## AgBiSe2 in P-3m1
r²SCAN+rVV10 results
K/μ: 3.52
longitudinal speed of sound: 3.36 km/s
shear sound velocity: 1.52 km/s
average elastic wave velocity v_m: 1.72 km/s
Debye temperature (Θ_D): 176 K
minimum lattice thermal conductivity: 0.42 W/(m K)
expt.: AgBiSe2 (alloy, Fm-3m): longitudinal speed of sound = 2.889 km/s (ultrasonic measurement), transverse speed of sound = 1.459 km/s (ultrasonic measurement), mean speed of sound = 1.636 km/s (Debye average of measured ultrasonic speeds)

## C8H12O4 in P-1
r²SCAN+rVV10 shifted to the HSE06 gap results
refractive index at 37° from [001] at a wavelength of 589 nm: 1.55
refractive index at 589 nm in a direction 37° from the a axis: 1.59
principal refractive index at 589 nm (48° from b): 1.65

## Zr2CuZn2 in C2/m
r2SCAN results
formation energy per atom: -0.22 eV per atom

## AgBi2Se3Cl in P21/m
r²SCAN shifted to the HSE06 gap + SOC results
refractive index at 37° from [001] at a wavelength of 589 nm: 4.34
refractive index n along [010] at λ = 589 nm: 4.57
refractive index at 589 nm in a direction 23° from the a axis: 5.39